First-principles data

- Mn3Co4Ge (Cmmm): PBEsol (remark: doubtful: it relaxed to a cell whose proportions differ from the given one's by over 8%) D(E) averaged from about 0.4 eV below to about 0.4 eV above E$_F$ 0.630 states/eV per atom, spin polarization ratio near the Fermi energy 71.28 %, maximum local spin moment 2.890 μ_B, total energy with respect to the I4/mmm-ordered phase 30.33 meV atom⁻¹
- intermetallic CoPd$_3$ (Pmmn), AFM ↑↓↑↓: PBEsol D(E) averaged from about 0.4 eV below to about 0.4 eV above E$_F$ 1.635 states/eV per atom, maximum local spin moment 2.073 μ_B, energy relative to the state initialized with parallel spins 174.5 meV per Co atom; vs experiment: CoPd3 (alloy, Fm-3m): ordered moment = 2 μB (for Co, neutron diffuse scattering)